Computed values

[GFN1-xTB (tight binding)] SnGe (P63mc) (remark: without LO-TO splitting): highest phonon wavenumber at q = 0 (without LO–TO splitting) = 236 cm⁻¹
[DFT-PBEsol] wurtzite MgO (P63mc), +0.8% strain applied along the [0001] axis (remark: without LO-TO splitting): highest phonon wavenumber at q = 0 (without LO–TO splitting) = 519 cm⁻¹; vs measured: unstrained MgO (rocksalt, Fm-3m): highest zone-centre phonon = 396 cm⁻¹ (single crystal, 300 K, infrared spectroscopic ellipsometry)
[DFT (r2SCAN)] orthorhombic PbBaO3, [100] axis strained by +1%, remaining dimensions unchanged (remark: without LO-TO splitting): highest phonon wavenumber at q = 0 (without LO–TO splitting) = 602 cm⁻¹
[DFT-PBEsol] cubic InP (F-43m), -2.25% strain applied along the [110] axis (remark: without LO-TO splitting): highest phonon wavenumber at q = 0 (without LO–TO splitting) = 301 cm⁻¹; vs measured: unstrained InP (zincblende, F-43m): highest zone-centre phonon = 308.2 cm⁻¹ (4.2 K, quoted from earlier work)